First-principles data

Formula	Space group	Method	Shear modulus [GPa]	Young's modulus [GPa]	experimental value
trigonal SrMgO2	P3_121	r2SCAN meta-GGA	42	110	-
Li3Cd2SbO6	C2/m	r2SCAN meta-GGA	39	102	-
monoclinic FeMoO4	P2/c	r2SCAN+U	43	118	-
triclinic Bi16PdGe16Te47	P1	r2SCAN+rVV10	12	31	-
Ba2NiUO6	Fm-3m	r2SCAN+U	59	153	-
cubic Zr6Pd7Al16	Fm-3m	r2SCAN meta-GGA	91	225	-
orthorhombic Cs2MgTe2	Ibam	r2SCAN+rVV10	5	13	-
monoclinic Li2Ta3N5	C2/m	r2SCAN meta-GGA	174	424	-
monoclinic Ca2CrNbO6	P2_1/c	GGA-PBEsol	99	252	-
orthorhombic Y5Au2Si2	Cmce	r2SCAN meta-GGA	20	55	-
GdCu4Au	F-43m	r2SCAN meta-GGA	43	117	-
tiemannite (HgSe)	-	r2SCAN+rVV10	12	35	shear modulus 14.8 GPa (isotropic average of measured elastic constants)
ThAl2	P6/mmm	DFT-LDA	63	154	-
Ba2S3	I41md	r2SCAN meta-GGA	16	41	-
hexagonal ThCu3	P6_3/mmc	r2SCAN meta-GGA	27	74	-
monoclinic AgNb3O8	P2_1/c	r2SCAN meta-GGA	47	124	-
hexagonal RbSn3	P6_3/mmc	r2SCAN+rVV10	7	19	-
AlSiSe3	P-31m	r2SCAN meta-GGA	16	41	-
tetragonal CaGdAlO4	I4mm	r2SCAN meta-GGA	111	276	-
monoclinic Ba2Zn3F10	C2/m	r2SCAN meta-GGA	30	80	-
wolframite-type ZnMoO4	-	r2SCAN+U+rVV10	47	127	-
X2-Sc2SiO5	-	r2SCAN+rVV10	66	168	-
monoclinic LaMg6Ge2	C2/m	r2SCAN meta-GGA	32	79	-
tetragonal KZnAsO4	I-4	r2SCAN+rVV10	7	21	-
tetragonal GaSb	I4/mmm	r2SCAN+rVV10	21	57	GaSb (F-43m): shear modulus 34 GPa (polycrystal, 298 K); GaSb (cubic, F-43m): Young's modulus 76 GPa (298 K)
Zr4BN3	C2/m	r2SCAN meta-GGA	163	396	-
rhombohedral Sc5C	R-3m	r2SCAN meta-GGA	38	96	-
YHf2B6	P6/mmm	r2SCAN meta-GGA	221	498	-
triclinic Y7ZnZr8N16	P-1	r2SCAN meta-GGA	146	357	-
cubic Cu3PSe4	P-43m	r2SCAN meta-GGA	26	71	-
tetragonal Ru2Sn3	I-42m	r2SCAN meta-GGA	41	109	-
Y2Cd3In3	Pmmm	GGA-PBEsol	39	97	-